In2PbP2 (space group Cmcm, orthorhombic) by DFT-PBEsol => cell volume per atom 24.3 Å³ per atom
θ-tantalum nitride (space group P-6m2, hexagonal), (0001)-plane biaxial strain: +1% by DFT-PBEsol => cell volume per atom 10.8 Å³ per atom; vs measured: unstrained TaN (P-6m2): volume = 10.78 Å³/atom (diffraction)
YSc6InN8 (space group C2/m, monoclinic), uniaxially strained by +0.8% along [001] by DFT-PBE => cell volume per atom 12.2 Å³ per atom
ZrTaN2 (space group P-6m2, hexagonal), uniaxially strained by -0.75% along [11-20] by DFT-PBE => cell volume per atom 11.3 Å³ per atom